| crystal | symmetry | system | functional | remark | ΔE_f [eV atom⁻¹] | expt. |
|---|---|---|---|---|---|---|
| Na3SI | Pm-3m, No. 221 | - | PET-OMAD-S (machine-learned potential) | - | -1.1 | - |
| ScInO3 | P6_3/mmc, No. 194 | - | MACE-MPA-0+D3(BJ) (machine-learned potential) | - | -2.7 | - |
| tantalum monophosphide | P-6m2, No. 187 | - | PET-OMAD-S (machine-learned potential) | - | -1.0 | - |
| BiSbI6 | P312, No. 149 | 2D form, 1L | PET-MAD-S 1.6+D3(BJ) (machine-learned potential) | - | -0.7 | - |
| Hg2Zn2Se2TeS | R3m | - | r²SCAN+D3(BJ) | - | -0.4 | - |
| ordered Cd0.5Mg0.375Hg0.125S0.5Se0.5 | P3m1, No. 156 | - | PET-OMat-S (machine-learned potential) | - | -0.8 | - |
| W3Nb3C5 | Cm, No. 8 | - | optB88-vdW | - | -0.3 | - |
| GaBaLiP2 | I-4m2, No. 119 | - | r²SCAN | doubtful: it includes the strain energy of another functional's geometry | -0.9 | - |
| MoPt2-type VPt2 | Immm | - | DFT-LDA | doubtful: it includes the strain energy of another functional's geometry | -0.5 | formation enthalpy = -111.6 kJ/mol (direct synthesis calorimetry at 1473 K) |
| SbVTe4 | Pmn2_1, No. 31 | - | PW91 | doubtful: it includes the strain energy of another functional's geometry | 0.0 | - |
| In3P2Sb | I-4m2, No. 119 | - | r²SCAN | doubtful: it includes the strain energy of another functional's geometry | -0.3 | - |
| Re4Y2Si2BC | C2/m, No. 12 | - | RPBE | - | -0.5 | - |